Simulation summary

Calculations on cubic MoRuGe (molybdenum ruthenium germanide) in F-43m with r2SCAN+rVV10 yield a volume of 17 Å³/atom.

With r2SCAN, we obtain for rhombohedral LaPa7O19 (lanthanum protactinium oxide) in R3m a volume of 14 Å³/atom.

With HSEsol, we obtain for orthorhombic LiAlTiO4 (lithium aluminum titanium oxide) in Imma a volume of 10 Å³/atom.

Calculations on Ba3Ca4Ru in C2/m with r2SCAN yield a volume of 47 Å³/atom.

Calculations on Ti2InP in P63/mmc with r2SCAN yield a volume of 18 Å³/atom.

Calculations on Nb12GaGe3 in Fm-3 with r2SCAN yield a volume of 17 Å³/atom.

With r2SCANh, we obtain for rhombohedral Zn3BeS4 (zinc beryllium sulfide) in R3m a volume of 18 Å³/atom.

With r2SCAN, we obtain for tetragonal BeP2 (beryllium phosphide) in I41/a a volume of 16 Å³/atom.

With r2SCAN, we obtain for tetragonal Li5RhN4 (lithium rhodium nitride) in P4/m a volume of 8 Å³/atom.

Calculations on monoclinic Li4ZnP2 (lithium zinc phosphide) in Cc with r2SCAN+rVV10 yield a volume of 14 Å³/atom.

In the lab, NbO2 (I41/a) shows a volume of 11.72 Å³/atom (diffraction). Calculations on distorted-rutile NbO2 in I41/a with r2SCAN+rVV10 yield a volume of 12 Å³/atom.

Calculations on rhombohedral K2SrMo2O8 (potassium strontium molybdenum oxide) in R-3m with r2SCAN+rVV10 yield a volume of 16 Å³/atom.